formula & symmetry & case & method & result & observed \\
\hline
stannite CuZn$_{2}$InSe$_{4}$ & - & - & r²SCAN & electronic permittivity by r2SCAN 7.78 & - \\
chalcopyrite MgSnSb$_{2}$ & - & (110) facet & r²SCAN & surface energy 0.51 J/m2 & - \\
Bi6MoO12 & R-3 & - & an optimally tuned hybrid with spin-orbit coupling & calculated band gap 2.78 eV & - \\
Mg$_{3}$Cd$_{2}$Se$_{5}$ & I-4m2, #119 & - & HSE & calculated band gap 2.52 eV & - \\
β-ZnP2 & P21/c & - & r²SCAN & shear modulus 47 GPa; Young's modulus 117 GPa & ZnP2 (P41212): shear modulus 39.3 GPa (single crystal, ultrasonic velocities) \\
La$_{6}$Sn$_{3}$O$_{2}$ & I4/mmm, #139 & - & r²SCAN, harmonic & lowest optical phonon at Γ (negative if imaginary) by r2SCAN 42 cm⁻¹; highest phonon at Γ without the LO shift by r2SCAN 289 cm⁻¹; lowest phonon among the waves that double the cell (negative if imaginary) by r2SCAN 23 cm⁻¹; most imaginary phonon (negative, or 0 if there is none) by r2SCAN 0 cm⁻¹; top of the phonon spectrum by r2SCAN 318 cm⁻¹; mean phonon frequency by r2SCAN 130 cm⁻¹ & - \\
Pb$_{2}$Te$_{3}$ & C2/c, #15 & (10-1) facet & r²SCAN+rVV10 & surface energy 0.31 J/m2 & - \\
CdSnGeAsP & P1, #1 & (011) facet & r²SCAN+rVV10 & surface energy 0.81 J/m2 & - \\
GdRu$_{2}$B$_{2}$ & Fddd, #70 & (010) facet & r²SCAN & work function 4.07 eV & - \\
PtIn & C2/m, #12 & (11-2) facet & r²SCAN & work function 4.34 eV & - \\
LiZn2V3O8 & C2/m & - & HSE & calculated least direct gap 1.95 eV & - \\
MnPd$_{2}$Cu$_{5}$ & Pbam, #55 & - & r²SCAN & density 9.50 g/cm³; energy above competing phases 21 meV/atom; cohesive energy 4.03 eV/atom; states at Fermi level 0.26 per eV per atom & - \\